DFT results

[r2SCAN] Cu4Cd2SnSiS2Se6 in Cm: m_h* (harmonic average over directions) = 0.267 mₑ, mixing energy relative to Cu2CdSnSSe3 and Cu2CdSiSSe3 in the Cm structure = 8.853 meV atom⁻¹
[HSE06] wolframite-type ScNbO4 in P2/c, Nb-site Sb, 1 in 4: computed max. energy gap near E_F = 5.097 eV, computed electronic gap between occupied and empty levels = 5.097 eV; vs measured: undoped ScNbO4 (monoclinic wolframite-type, P2/c): band gap 4.8 eV (powder, UV-vis diffuse reflectance)
[HSE06] orthorhombic ordered GaP0.5As0.5 in Pmc21: m_h* (harmonic average over directions) = 0.230 mₑ
[r2SCAN] tetragonal ordered In0.75Ga0.25P in P-4m2: unit-cell edge length a = 4.088 angstrom, c = 11.64 angstrom
[r2SCAN] orthorhombic ordered Cd0.6Zn0.4Se0.2Te0.8 in Imm2: m_h* (harmonic average over directions) = 0.228 mₑ
[HSE06] (11-20) hexagonal Na2TaVSe4 surface in P-6m2, 6.9 Å film: work function φ = 3.63 eV
[LDA] hexagonal Sc3PdGa5 in P-62m, Ga-site Pb (12-fold site), 20% Pb: density of states within about 0.4 eV of the Fermi energy = 0.444 states/eV per atom
[DD-RSH-CAM] tetragonal AgAlSnSe4 in I-4: computed max. energy gap near E_F = 2.517 eV, computed electronic gap between occupied and empty levels = 2.517 eV; vs measured: AgAlSnSe4 (tetragonal): band gap 1.85 eV
[LDA] CoNi3Cu2Al6 in Amm2: density of states within about 0.4 eV of the Fermi energy = 0.392 states/eV per atom
[r2SCAN] AlB2-type MoB2, Mo-site Zr, 5.56% Zr: density of states within about 0.4 eV of the Fermi energy = 0.462 states/eV per atom
[r2SCAN] ScHfRuCo in F-43m, Ni substituting for Co, 1 in 8 (remark: doubtful: the cells may be in different spin or electronic states, so their differences needn't come from the stated change): substitutional energy = -1.19 eV
[r2SCAN-L] orthorhombic Mg7PbGe4 in Imm2, middle pair (remark: doubtful): density of states within about 0.4 eV of the Fermi energy = 0.273 states/eV per atom
[PET-OMat-S (machine-learned potential)] tetragonal K2CdGeSe4 in I-42m: E_form = -0.81 eV per atom
[HSE06] AgTl2VCl6, (10-10) film, about 12 Å thick (on the ordered crystal's own axes) (remark: doubtful): conduction band minimum below the vacuum level = 4.17 eV
[PBEsol] Mg4YCu2 in R-3m: density of states within about 0.4 eV of the Fermi energy = 0.390 states/eV per atom
[mBEEF] LiNbO3-type ZnTiO3 in R3c, Zn-site Ta, 1 in 8: net magnetic moment of the simulation cell (spin only) = 3 μ_B, maximum site-projected spin moment = 0.500 μ_B
[AM05] tetragonal Ti4Co in I4/m, Co-site Fe, 1 in 5 (remark: doubtful: it includes the strain energy of another functional's geometry): substitutional energy = 0.04 eV
[HSEsol] tetragonal Hf7C2N5 in I4/mmm: density of states within about 0.4 eV of the Fermi energy = 0.206 states/eV per atom
[PBEsol] (010) monoclinic RuBiSb surface in P21/c, 13.6 Å film (remark: doubtful): work function φ = 4.51 eV
[HSE06] (110) cubic Cs2AgGaCl6 surface in Fm-3m, 7.2 Å film: conduction band minimum below the vacuum level = 3.86 eV
[HISS+SOC] Cu2AlBSe4 in I-4, (100) surface, 5.4 Å film (remark: doubtful: the cells may differ in a second way, such as a distortion that only some of them made, so their differences needn't come from the stated change): conduction band minimum below the vacuum level = 4.24 eV
[mTASK] Zr2CuP in Amm2: density of states within about 0.4 eV of the Fermi energy = 0.507 states/eV per atom
[r2SCAN] tetragonal Y3RuAu2 in P4/mmm, neutral Au vacancy, 24-atom cell, from the pure elements (remark: doubtful): energy of formation = 1.99 eV
[MS-B86bl] hexagonal TiFeP in P-62m, P-site S (next to 3 Fe and 6 Ti), 1 in 9 (remark: doubtful: it includes the strain energy of another functional's geometry): substitutional energy = 0.74 eV
[HSE06] trigonal Rh2NiZn3 in P-3m1 (remark: doubtful: it includes the strain energy of another functional's geometry): E_form = -0.47 eV per atom
[HISS+SOC] monoclinic Ag2CdSnSSe3 in Cm: computed max. energy gap near E_F = 1.147 eV, computed electronic gap between occupied and empty levels = 1.147 eV
[SOGGA] orthorhombic TaCo in Cmcm (remark: doubtful: it includes the strain energy of another functional's geometry): E_form = -0.21 eV per atom
[AM05] (11-20) rhombohedral CsIF6 surface in R-3, 4.1 Å film (remark: doubtful: it includes the strain energy of another functional's geometry): surface energy per unit area = 0.07 J/m^2
[HSE12s] monoclinic In3Ga3AsSb5 in Cm: density of states within about 0.4 eV of the Fermi energy = 0.040 states/eV per atom
[r2SCAN] cubic Mn2Co21B6 in Fm-3m, B-site C, 1 in 6: substitutional energy = 1.03 eV
[PBEsol] orthorhombic CaCuPtO4 in Imma: maximum site-projected spin moment = 0.536 μ_B
[HSE12s+SOC] TiMo3, slab cut parallel to the (010) plane, about 9 Å thick ({110} on the underlying cubic axes): density of states within about 0.2 eV of the Fermi energy = 0.762 states/eV per atom